Computed values

Task: estimate the r2SCAN+rVV10 result for Sn7As18 [#166].
Answer: ρ 5.73 g/cm3, E_compound − E_competing phases 53 meV per atom, E_coh 3.18 eV atom⁻¹ and D(EF) 0.22 per eV per atom

Task: estimate the DFT (r2SCAN) result for HfNbTe4 [#10].
Answer: ρ 7.12 g/cm3, E_compound − E_competing phases 51 meV per atom, E_coh 4.37 eV atom⁻¹ and D(EF) 0.43 per eV per atom

Q: What does DFT (r2SCAN) give for ScCo [Pm-3m]?
A: The modulus of rigidity is 67 GPa and the E is 165 GPa.

Task: estimate the DFT (r2SCAN) result for Ba2(SO4)2·H2O [#152].
Answer: E_form -2.13 eV atom⁻¹

Task: estimate the r2SCANh result for Tl2Cd27Be6S35 [#1].
Answer: net magnetic moment μ 0.00 μB/atom

Q: What does DFT (r2SCAN) give for Mg6IrV11O36 [Cm]?
A: The modulus of rigidity is 44 GPa and the E is 111 GPa.

Task: estimate the r2SCAN+rVV10 result for SbPS4 [P-1].
Answer: average volume per atom 25.6 Å³/atom
Experiment gives it a volume of 25.58 Å³/atom (293 K, diffraction).

Task: estimate the hybrid DFT (HSE06) result for Na3BiO4 [#13].
Answer: calculated bandgap 2.62 eV
In the lab, Na3BiO4 (P2/c) shows a band gap of 2.61 eV (monoclinic, powder).

Task: estimate the r2SCAN+rVV10 result for CuIn31P31I [#160].
Answer: ρ 4.78 g/cm3, E_compound − E_competing phases 18 meV per atom and E_coh 3.42 eV atom⁻¹

Q: What does DFT (r2SCAN) give for MgTaN2 [P63/mmc]?
A: The average volume per atom is 10.3 Å³/atom.

Q: What does hybrid DFT (HSE06) give for Bi2HgO2SeS [#25]?
A: The calculated min. direct gap is 1.85 eV.

Q: What does r2SCAN+rVV10 give for MgZnBeTe3(310) [#9]?
A: The surface formation energy is 0.43 J/m2.

Task: estimate the hybrid DFT (HSE06) result for CdBe3S4 [#121].
Answer: calculated min. direct gap 4.10 eV

Task: estimate the r2SCAN+U+rVV10 result for La2Cu2O5 [#63].
Answer: maximum local magnetic moment 0.61 μ_B, magnetization 0.00 T and energy by which FM order is favored over the best competing order -147 meV per magnetic atom

Q: What does DFT (r2SCAN) give for LaNiGe2(001) [#63] (spin-restricted)?
A: The surface formation energy is 1.12 J/m2.

Task: estimate the DFT (r2SCAN) result for NaGdRu3Si3 [#129].
Answer: bulk modulus B0 94 GPa

Task: estimate the DFT (r2SCAN) result for Mg2AlSbO6 [#146].
Answer: net magnetic moment μ 0.00 μB/atom

Task: estimate the DFT (r2SCAN) result for Ni2Pt(001) [#38] (slab: large).
Answer: adsorption energy of H2O calculated with the r²SCAN functional -0.40 eV

Q: What does DFT (r2SCAN) give for LaY5HgN6 [P4/nmm]?
A: The net magnetic moment μ is 0.00 μB/atom.

Task: estimate the G0W0 with spin-orbit coupling result for KAlTe2 [#122].
Answer: calculated bandgap 3.44 eV

Q: What does r2SCAN+rVV10 give for Ta2In [#129]?
A: The calculated bandgap is 0.00 eV.

Task: estimate the DFT (r2SCAN) result for the (211) surface of Pb15CrS32 [I4] (remark: may be polar).
Answer: surface formation energy 0.37 J/m2

Q: What does DFT (r2SCAN) give for Zr8GeSi7 [Cm]?
A: The bulk modulus B0 is 147 GPa.

Q: What does DFT (r2SCAN) give for the (11-20) surface of Na7Bi2Nb5O21 [R3] (remark: perhaps lowered by a distortion)?
A: The surface formation energy is 1.07 J/m2.

Task: estimate the DFT (r2SCAN) result for the (131) surface of MnFeB [Fmmm].
Answer: E_vac − EF 4.48 eV

Q: What does r2SCAN+rVV10 give for CsNb19Sb5Te4 [#99]?
A: The calculated bandgap is 0.00 eV.

Q: What does DFT (r2SCAN) give for Ir8Zn4GaSi3 [P1]?
A: The net magnetic moment μ is 0.00 μB/atom.

Task: estimate the DFT (r2SCAN) result for MgB16N16 [#187].
Answer: ρ 1.07 g/cm3, E_compound − E_competing phases 67 meV per atom and E_coh 6.65 eV atom⁻¹

Q: What does r2SCAN+rVV10 give for BeGaAsTe [#25]?
A: The average volume per atom is 22.5 Å³/atom.

Task: estimate the DFT (r2SCAN) result for the (100) surface of rutile MgF2 [P42/mnm].
Answer: surface formation energy 0.88 J/m2

Q: What does r2SCAN+rVV10 give for Y4TeS5 [C2]?
A: The ρ is 4.01 g/cm3, the E_compound − E_competing phases is 68 meV per atom and the E_coh is 5.76 eV atom⁻¹.

Q: What does DFT (r2SCAN) give for NbWB [#63]?
A: The E_form is -0.55 eV atom⁻¹.